Computed values

## In3AlAs4 (space group P3m1), on the lattice of In3AlP4
hybrid DFT (HSE06) results
theoretical band gap: 1.5 eV

## tetragonal GaBa₅ (space group P4/mmm)
DFT (PBEsol) results
bulk modulus: 11 GPa

## monoclinic Al₂Li₂Te₃Se (space group C2)
PET-OMAD-S (machine-learned potential) results
shear modulus (Hill average): 13.22 GPa
Young's modulus (Hill average): 34.70 GPa
highest zone-centre vibration of the computed cell: 354.3 cm⁻¹
energy of mixing from LiAlSe2 and LiAlTe2 in the I-42d structure: 6.046 meV/atom
Poisson's ratio (Hill average): 0.313
longitudinal speed of sound in a polycrystal: 3.494 km/s

## tetragonal Al₄PAs₃ (space group P4̄m2)
DFT (LDA) results
formation energy: -0.5 eV per atom

## monoclinic LaAcCs₂Se₄ (space group P2/m)
DSH results
theoretical smallest direct gap: 3.826 eV

## Li4AuI2Cl (space group P2/m)
HISS results
theoretical band gap: 2.1 eV

## monoclinic stannous chloride (space group C2/m), under biaxial strain of +2.4% in the (100) plane
DD-RSH-CAM results
theoretical band gap: 3.2 eV
experiment: unstrained SnCl2 (Pnma): band gap = 3.9 eV

## tetragonal In₃Au₂Sb (space group P4̄m2)
hybrid DFT (HSE06) results
formation energy: -0.2 eV per atom

## tetragonal Ti₂SiC (space group P4/mmm)
hybrid DFT (HSE06) results
volume: 13 Å³ per atom

## monoclinic Bi₂AsSe₂ (space group C2/m)
SevenNet-l3i5 (machine-learned potential) results
bulk modulus: 19 GPa

## cubic YSr₃O (space group Pm3̄m)
TM results
density of states within about 0.2 eV of the Fermi level: 1.173 states/eV per atom

## cubic PdIrSi (space group F4̄3m)
LDA (VWN) results
density of states within about 0.2 eV of the Fermi level: 0.361 states/eV per atom
mean Fermi velocity: 8.345 10⁵ m/s

## tetragonal B₂AsP (space group P4̄m2), 2/2 superlattice
CHGNet 0.3.0 (machine-learned potential) results
volume: 13 Å³ per atom

## Ga3AlPAs3 (space group R3m), at 2 GPa
B3PW91 results
theoretical smallest direct gap: 2.311 eV

## WAlO4 (space group P21/c)
PET-OMAD-S (machine-learned potential) results
volume: 10 Å³ per atom
experiment: WAlO4 (C2/m): volume = 9.78 Å³/atom (diffraction)

## ZrRu2Si (space group Fm-3m)
DFT (r2SCAN) results
remark: without LO-TO splitting
highest zone-center phonon frequency: 261 cm⁻¹

## monoclinic NiCaBa (space group P2₁/m), uniaxial [100] strain of +1%
DFT (r2SCAN) results
remark: without LO-TO splitting
highest zone-center phonon frequency: 177 cm⁻¹

## HgZnTe2 (space group I-42d), at 1.5 GPa
DFT (r2SCAN) results
theoretical band gap: 0.7 eV

## Co6Zn3Si2Ge (space group Cmmm), +2% biaxial strain in the (001) plane
DFT (PBEsol) results
density of states within about 0.4 eV of the Fermi level: 0.573 states/eV per atom
energy relative to the unstrained cell: 2.133 meV/atom
mean in-plane stress, positive in tension: 2.160 GPa

## CuZr3N (space group Pmmm)
GAM results
theoretical band gap: 0.0 eV

## cubic Co₂LiGe (space group Fm3̄m)
DFT (PBEsol) results
elastic constant C44: 129.4 GPa
Poisson's ratio (Hill average): 0.248
longitudinal speed of sound in a polycrystal: 6.363 km/s
transverse speed of sound in a polycrystal: 3.683 km/s
elastic Debye temperature: 554.8 K

## trigonal Al₈Sc₃Ba (space group P3m1)
PET-OMat-S (machine-learned potential) results
remark: without LO-TO splitting
highest zone-center phonon frequency: 406 cm⁻¹

## tetragonal Mg₄GeSe₅ (space group I4/m), under biaxial strain of +1.5% in the (001) plane
hybrid DFT (HSE06) results
theoretical smallest direct gap: 1.759 eV

## PbGe3Si (space group Imm2), +3% uniaxial strain along [010], other dimensions held
r2SCAN+SOC results
theoretical band gap: 0.0 eV